With PBE0, we obtain for natisite-type Li₂TiGeO₅ an E_f of -2.44 eV/atom.
With BEEF-vdW, we obtain for SrIn₂As₂ [No. 194] an E_f of -0.62 eV/atom.
Calculations on cubic potassium niobate with vdW-DF2 yield an E_f of -2.88 eV/atom. Measurements on KNbO3 (orthorhombic perovskite, Amm2) find a formation enthalpy of -1336 kJ/mol (powder, 298 K, oxide melt solution calorimetry with thermochemical cycle).
With vdW-DF2, we obtain for pyrophanite (MnTiO3) [R-3] an E_f of -2.74 eV/atom. Experimentally, it has a formation enthalpy of -1355.6 kJ/mol, or -2.81 eV/atom (298 K).